First-principles data

According to r2SCANh, NdSc(BH4)6 (space group Fm-3) (remark: 4f levels left out) has a theoretical direct gap Eg^dir of 5.17 eV. At the HSE06 hybrid DFT level, InSbSe (space group Pm) shows a theoretical direct gap Eg^dir of 1.67 eV. At the r2SCAN+U level, Cu6Al2CrTiO10 (space group Cm) shows a theoretical direct gap Eg^dir of 0.97 eV. According to HSE06 hybrid DFT, K4BeP2 (space group Fdd2) has a theoretical direct gap Eg^dir of 1.87 eV. At the r2SCAN+rVV10 level, Sc3InSe6 (space group Pna21) shows a theoretical direct gap Eg^dir of 1.24 eV. According to r2SCAN+rVV10, BiTi2O6 (space group P-1) has a theoretical direct gap Eg^dir of 1.93 eV. According to HSE06 hybrid DFT, TlCd3O(OH)4F3 (space group P1) has a theoretical direct gap Eg^dir of 2.70 eV and a theoretical fundamental gap including spin–orbit effects of 2.70 eV. According to HSE06 hybrid DFT, CuMnRhO4 (space group Imma) has a theoretical direct gap Eg^dir of 0.83 eV. According to r2SCAN+rVV10, AlSiTe3 (space group P-31m) has a theoretical direct gap Eg^dir of 1.56 eV. According to HSE06 hybrid DFT, YF3 (space group Cmcm) has a theoretical direct gap Eg^dir of 10.02 eV. According to HSE06 hybrid DFT, RaOs2O6 (space group P2_12_12_1) has a theoretical direct gap Eg^dir of 1.90 eV. At the r2SCAN+D4 level, C26H26O2N10S14 (space group P-1) shows a theoretical direct gap Eg^dir of 0.84 eV. According to HSE06 hybrid DFT, zinc-blende BeS (space group F-43m) has a theoretical direct gap Eg^dir of 6.80 eV. At the r2SCAN meta-GGA level, MgSc3GeN5 (space group Pm) shows a theoretical direct gap Eg^dir of 0.88 eV. At the r2SCAN+rVV10 level, GeTeS4 (space group C2) shows a theoretical direct gap Eg^dir of 1.04 eV. At the HSE06 hybrid DFT level, CaB2H8 (space group Ccce) shows a theoretical direct gap Eg^dir of 1.00 eV. At the r2SCAN meta-GGA level, Ba2GaO3 (space group P2_1/c) shows a theoretical direct gap Eg^dir of 2.27 eV. At the HSE06 hybrid DFT level, GeSb2S4 (space group R-3m) shows a theoretical direct gap Eg^dir of 0.79 eV. According to r2SCAN+rVV10, Bi4O2(SO4)S3 (space group P-1) has a theoretical direct gap Eg^dir of 2.29 eV. According to HSE06 hybrid DFT, AgAsTeO6 (space group P-31c) has a theoretical direct gap Eg^dir of 2.13 eV and a theoretical fundamental gap including spin–orbit effects of 2.08 eV. At the r2SCAN+rVV10 level, SnWO3 (space group P-6) shows a theoretical direct gap Eg^dir of 0.61 eV. At the HSE06 hybrid DFT level, wolframite-type ScTaO4 (space group P2/c) shows a theoretical direct gap Eg^dir of 5.83 eV. When Li2GeO3 (Cmc21) is measured, the optical gap is 6.0 eV and the density is 3.5 g/cm³ (single crystal, 293 K, ultrasonic velocity). At the r2SCANh level, Li2GeO3 (space group Cmc2_1) shows a theoretical direct gap Eg^dir of 5.57 eV and a mass density of 3.55 g cm⁻³. At the PBE0 level, Ca4Pd3RhF16 (space group P-1) shows a theoretical direct gap Eg^dir of 3.37 eV and a mass density of 4.34 g cm⁻³. At the r2SCAN+rVV10 level, Cd2Sc2O5 (space group Pbam) shows a theoretical direct gap Eg^dir of 2.53 eV. According to HSE06 hybrid DFT, Cu3Co4O7 (space group R3m) has a theoretical direct gap Eg^dir of 2.35 eV, a mass density of 6.34 g cm⁻³ and an energy relative to competing phases of 55 meV atom⁻¹. At the HSE06 hybrid DFT level, Ra4Bi2O9 (space group P-1) shows a theoretical direct gap Eg^dir of 1.99 eV. According to HSE06 hybrid DFT, Mg3GaN3 (space group C2/m) has a theoretical direct gap Eg^dir of 2.72 eV. At the HSE06 hybrid DFT level, GdY3RuI5 (space group Aem2) shows a theoretical direct gap Eg^dir of 0.61 eV. In experiments on CdSiAs2 (I-42d), the band gap is 1.6 eV. At the r2SCAN meta-GGA level, chalcopyrite CdSiAs2 shows a theoretical direct gap Eg^dir of 1.07 eV. At the HSE06 hybrid DFT level, La2Re2O7 (space group Cmc21) shows a theoretical direct gap Eg^dir of 2.46 eV, a mass density of 8.57 g cm⁻³ and an energy relative to competing phases of 83 meV atom⁻¹. According to HSE06 hybrid DFT, RbAu (space group Pm-3m) has a theoretical direct gap Eg^dir of 1.81 eV and a theoretical fundamental gap including spin–orbit effects of 0.28 eV.